Calculated properties

DFT (r2SCAN) predicts that Al$_8$NbTi$_3$ [Cm, monoclinic] has a ΔE$_f$ of -0.46 eV/atom.
hybrid DFT (HSE06) gives Al$_2$Ga$_5$As$_4$Sb$_3$ [P1, triclinic] a calculated E$_{gap}$ (HOMO-LUMO) of 0.177 eV.
PET-OMat-S (machine-learned potential) predicts that Mn substituting for Mo in V6WMo [Amm2] (1 in 4) has a substitution energy of -0.23 eV.
hybrid DFT (HSE06) gives BaAgBiSe3 [P21/m] a minimum interatomic distance of 2.716 Å.
optB88-vdW predicts that a freestanding sheet of LiH$_2$N [C2/c, monoclinic] (thickness of 3 layers) has an effective mass of electrons of 0.55 m_0.
r²SCAN+D3(BJ)+SOC predicts that Bi substituting for Zr in Zr$_3$Y$_5$N$_8$ [R$\bar{3}$m, rhombohedral] (1-in-6 replacement) (remark: doubtful: it includes the strain energy of another functional's geometry) has a substitution energy of 6.79 eV.
v2-sregTM gives Sb substituting for Si in NiSiP$_2$ [P3m1, trigonal] (1-in-9 replacement) a DOS within ~0.4 eV of E$_F$ of 0.371 states/eV per atom.
DFT (r2SCAN) predicts that a neutral Ti vacancy in a sheet of ZrTi2SnSe8 (24-atom cell, from the pure elements) has an E$_{form}$ of 5.06 eV.
TM gives Pb substituting for Sb in IrHf$_6$Sb$_2$ [P31m, trigonal] (1-in-6 replacement) a DOS within ~0.4 eV of E$_F$ of 0.680 states/eV per atom.
DFT (PBEsol) gives Al substituting for Fe (next to 8 Fe) in Fe3Si [Fm-3m] (1 in 24) a substitution energy of -0.51 eV.
DFT (r2SCAN) predicts that CrW5B8 [C2] has a magnetic moment of 0.13 μ_B/atom.
SevenNet-l3i5 (machine-learned potential) predicts that a neutral Hf antisite on the Ge site in HfGe$_2$SiO$_8$ [C2/m, monoclinic] (24-atom supercell, referenced to the pure elements) has an E$_{form}$ of -5.03 eV.
hybrid DFT (HSE06) gives the (110) surface of KAt [Fm-3m] (12.7 Å film) a mean nearest-neighbor separation of 3.593 Å, a slab thickness d between the centres of the outermost atoms of 10.39 Å and a minimum interatomic distance of 3.540 Å.
EAM (force field) gives CoCu3 [P-6m2] a G$_{Hill}$ of 52.03 GPa, an aggregate Young's modulus Y (VRH) of 138.8 GPa, a C$_{11}$ of 226.9 GPa, a C$_{12}$ of 121.7 GPa, a C$_{13}$ of 74.41 GPa and a C$_{33}$ of 259.4 GPa.
DFT (r2SCAN) gives a (001)-cut slab of Pd$_2$Te (≈12-Å-thick layer) a DOS within ~0.2 eV of E$_F$ of 0.537 states/eV per atom.
DFT (PBEsol) gives FeIrCo4 [Pmmm] (remark: not the ground state) a lowest optical phonon frequency at Γ (imaginary shown as negative) of 93.73 1/cm.
DFT (r2SCAN) predicts that a neutral Sb antisite on the Hf site in hafnium diantimonide (HfSb$_2$) [P4/nmm, tetragonal] (24-atom simulation cell) has a DOS within ~0.4 eV of E$_F$ of 0.358 states/eV per atom.
BLYP predicts that a (0001) film of Mg6Ir2Rh (about 8 Å thick (on the ordered crystal's own axes), with Hg for the outermost Mg) has an E$_{vac}$ − E$_F$ of 3.88 eV.
DFT (r2SCAN) gives a neutral Pt antisite on the La site (site 6 of 7) in Pt$_4$RuLa$_7$ [Cm, monoclinic] (36-atom simulation cell) a mean outward displacement of first-shell atoms from the defect site of -0.297 Å and a greatest distance moved by any host atom of 1.067 Å.
vdW-DF-cx gives argentic fluoride (AgF$_2$) [I4/mcm, tetragonal] a calculated energy band gap of 0.00 eV. In the lab, AgF2 (alpha-AgF2, Pbca) shows a band gap of 2.2 eV (ceramic, spectroscopic ellipsometry).
HISS+SOC predicts that a (10$\bar{1}$0)-oriented RbBS$_2$ surface [R$\bar{3}$c, rhombohedral] (d$_{slab}$ = 7.6 Å) has a calculated lowest direct bandgap of 4.233 eV.
TASK gives a freestanding sheet of ZnSbI [Cmcm, orthorhombic] (thickness of 2 layers) a CBM depth below vacuum of 3.57 eV.
hybrid DFT (HSE06) predicts that a (110)-oriented AlNiRuMn surface [F$\bar{4}$3m, cubic] (d$_{slab}$ = 6.2 Å) has a DOS within ~0.2 eV of E$_F$ of 0.294 states/eV per atom, an electron spin polarization in an energy window around E$_F$ of 10.40 % and a largest single-site spin moment (m$_{max}$) of 4.239 μB.
DFT (r2SCAN) predicts that a (11$\bar{2}$0)-oriented InB$_3$N$_4$ surface [P3m1, trigonal] (d$_{slab}$ = 5.5 Å) (remark: doubtful: the cells may differ in a second way, such as a distortion that only some of them made, so their differences needn't come from the stated change) has a calculated energy band gap of 1.10 eV.
r²SCAN+rVV10 gives a neutral Ru interstitial in CsRu2As2 [I4/mmm] (25-atom cell, from the pure elements) an E$_{form}$ of 3.23 eV.
DFT (PBEsol) predicts that Zn substituting for Cd in CdAg$_2$GeS$_4$ [Pna2$_1$, orthorhombic] (1-in-4 replacement) has a substitution energy of -0.29 eV.
DFT (PBEsol) gives a (100)-oriented HfSr$_2$S$_4$ surface [Pbam, orthorhombic] (d$_{slab}$ = 7.3 Å) a CBM depth below vacuum of 3.23 eV.
DFT (r2SCAN) predicts that N substituting for C (next to 4 Si) in ordered Ge$_{3.5}$Si$_{3.5}$C [P1, triclinic] (1-in-4 replacement) has a substitution energy of -1.15 eV.
hybrid DFT (HSE06) gives a (001)-oriented Co$_8$Ir surface [I4/mmm, tetragonal] (d$_{slab}$ = 5.3 Å) (remark: doubtful: the cells may be in different spin or electronic states, so their differences needn't come from the stated change) an E$_{vac}$ − E$_F$ of 4.33 eV.
DFT (PBEsol) predicts that a (10$\bar{1}$1)-oriented Pt$_6$CaB$_2$ surface [P6/mmm, hexagonal] (d$_{slab}$ = 7.2 Å) has a γ$_{surf}$ of 1.89 J m-2.
hybrid DFT (HSE06) predicts that the (010) surface of GdNbO4 [C2/c] (16.5 Å film) has a largest single-site spin moment (m$_{max}$) of 6.939 μB.
N12 predicts that a (11$\bar{2}$0)-oriented VWZr$_2$C$_4$ surface [R3m, rhombohedral] (d$_{slab}$ = 4.7 Å) has a DOS within ~0.2 eV of E$_F$ of 0.477 states/eV per atom.